Calculated properties

## V5Sb4 [I4/m]
r2SCAN meta-GGA results
volume: 20.5 Å³ per atom

## Fe₂BeSi [No. 139], (111) slab
r2SCAN meta-GGA results
surface energy: 2.38 J/m²

## In3AlAs4 [P-43m], Pt on In's site
the study of a defect (r2SCAN+rVV10, against HSE06's band edges) results
defect's formation energy in mid-gap, under the growth that favours it: 2.66 eV

## zinc-blende GaN
HSE06 hybrid DFT results
volume: 11.4 Å³ per atom
expt.: GaN (P63mc): volume = 11.52 Å³/atom (diffraction)